DFT results

TiO2(B) (space group C2/m), +1.5% uniaxial strain along [001]; DFT (PBEsol); calculated band gap 2.78 eV; vs measured: TiO2 (TiO2 (B), C2/m): band gap = 3.0 eV (n-type)
tetragonal LaRu2SiGeN (space group I4mm, tetragonal); HISS+SOC; calculated band gap 0.00 eV
B4 MgSe; HSE06+BSE; RI at 589 nm (incl. excitons) 2.400; vs measured: MgSe (phase not stated): refractive index = 2.44 (at 589 nm)
monoclinic RhCuTe4 (space group P2/m, monoclinic), uniaxially strained by -1.6% along [100]; MS-B86bl; N(E) within ~0.2 eV of E_F 0.344 states/eV per atom
trigonal MgBeZnSe3 (space group P3m1, trigonal); SCAN; m_e* 0.18 mₑ
monoclinic ordered ZnGa0.5Al0.5 (space group C2/m, monoclinic), pressure: 8 GPa; HSE06 hybrid DFT; calculated band gap 0.00 eV
tetragonal Hf2TaC3 (space group I4/mmm, tetragonal); r2SCAN meta-GGA; N(E) within ~0.2 eV of E_F 0.195 states/eV per atom; Drude plasma energy ħω_p averaged over directions 5.711 eV; free-carrier plasma energy in the ab plane 5.615 eV; c-axis Drude plasma frequency 5.897 eV; mean ρ_0 × λ over crystal directions 13.32 10⁻¹⁶ Ω m²; basal-plane resistivity scaling figure of merit (ρ_0λ) 13.64 10⁻¹⁶ Ω m²
monoclinic SrCaCdS3 (space group C2/c, monoclinic); r2SCAN meta-GGA; average volume per atom 23.6 Å³/atom
monoclinic Y6Al2CrN3 (space group C2/m, monoclinic); r2SCAN meta-GGA (remark: not the ground state; doubtful: the result may have an error that comes from the set-up or the analysis); maximum zone-centre vibrational frequency of the computational cell 414.6 cm^-1
2H-CuAlO2 (space group P63/mmc), -4.5% uniaxial strain along [1-100]; r2SCAN meta-GGA (remark: without LO-TO splitting); highest phonon wavenumber at q = 0 (without LO–TO splitting) 889 cm^-1; vs measured: unstrained CuAlO2 (rhombohedral delafossite, R-3m): highest zone-centre phonon = 767.2 cm⁻¹ (Raman spectroscopy)
orthorhombic Ag2HgSiS2Se2 (space group Fmm2, orthorhombic); PET-OMat-S (machine-learned potential); formation energy from the elements -0.29 eV/atom
Ca4As2HBr (space group R-3m); DFT (PBEsol); formation energy from the elements -1.22 eV/atom
2H-NbS2, under biaxial strain of -1.2% in the (0001) plane; HSE06+D3(BJ); calculated band gap 0.00 eV; vs measured: unstrained NbS2 (P63/mmc): band gap = 0 eV (a metal, no gap)
monoclinic Na2YBiTe4 (space group P2/m, monoclinic), under biaxial strain of -2% in the (100) plane; DFT (PBEsol); average volume per atom 30.7 Å³/atom
MgZn2In2Se6 (space group P1), -2% biaxial strain in the (100) plane; r2SCAN meta-GGA; calculated band gap 1.42 eV
tetragonal Ag2CdSiS4 (space group I-42m, tetragonal); r2SCAN meta-GGA; formation energy from the elements -0.58 eV/atom
orthorhombic LaAgZnGa2 (space group F222, orthorhombic); HSE06 hybrid DFT; average volume per atom 20.6 Å³/atom
tetragonal TeSe2 (space group P41212, tetragonal); r2SCAN meta-GGA; ρ 4.956 g/cm3; average distance from each atom to its closest neighbor 2.574 Å; unit-cell parameter a 6.396 Å; lattice parameter c 9.355 Å; Se-site bond length averaged over the 2 nearest neighbours 2.688 Å
cubic LiZnP (space group F-43m, cubic), pressure: 3 GPa; r2SCAN meta-GGA; unit-cell parameter a 5.627 Å; ρ 3.850 g/cm3; average distance from each atom to its closest neighbor 2.437 Å; minimum distance from Li to its nearest neighbors 2.437 Å; longest Li–neighbour distance in the first coordination sphere 2.437 Å; ΔV/V -3.906 %; vs measured: LiZnP (F-43m) at ambient pressure: a = 5.751 Å (powder, X-ray diffraction)
Ag3CuPd2Sn2 (space group Amm2); DFT (PBEsol) (remark: without LO-TO splitting); highest phonon wavenumber at q = 0 (without LO–TO splitting) 187 cm^-1
cubic SrLaAuGa (space group F-43m, cubic); HSE06 hybrid DFT; formation energy from the elements -0.59 eV/atom
orthorhombic YNi4Sn (space group Cmmm, orthorhombic); DFT (PBEsol); lowest Γ-point phonon frequency excluding acoustic modes (imaginary reported as negative) 84.68 cm^-1
trigonal HfNbN2 (space group P-3m1, trigonal); optB88-vdW; formation energy from the elements -1.72 eV/atom
rhombohedral Nb2Mo3 (space group R-3m, rhombohedral), pressure: 6 GPa; DFT (PBEsol) (remark: without LO-TO splitting); highest phonon wavenumber at q = 0 (without LO–TO splitting) 259 cm^-1